Calculated properties

[HSE06] Al4GeO8 [Cmm2]: formation energy = -2.76 eV/atom
[r2SCAN+DMFT at 600 K with a fixed double counting, paramagnetic] NiPd5Hg4 [P4/mmm], double counting: fixed, bands: r2scan, kelvin: 600: DMFT gap in the paramagnetic phase = 0.0 eV, largest long-lived local moment of the paramagnet along a single axis from dynamical mean-field theory = 0.70 μ_B, largest unscreened (instantaneous) local moment along one axis within DMFT = 1.03 μ_B
[r²SCAN] calcium iodide (CaI2) [Pbcn]: volume per atom = 41.6 Å³ per atom
[r²SCAN] BiVO4 [P21/c]: volume per atom = 15.4 Å³ per atom [measured: BiVO4 (Pbcn): volume 13.44 Å³/atom (diffraction)]
[r²SCAN] CaMn2Au4 [I4/mmm]: energy gain ΔE of the spin-spiral (SS) state vs. the lowest collinear state = 0.0 meV per magnetic atom, magnitude of the spin-spiral wave vector q = 0 ° per nm, departure from collinearity between the closest mutually rotated neighbouring moments in the spiral = 0.00 degrees, fraction of the spin-twist energy cost canceled by competing exchange interactions = 65 %
[r2SCAN+U] MgMnO2 [R-3m]: net magnetic moment μ = 0.00 μ_B/atom
[r²SCAN] CrWN2 [P-3m1]: volume per atom = 9.4 Å³ per atom
[r²SCAN] NbIrCu [Pnma]: calculated bandgap = 0.00 eV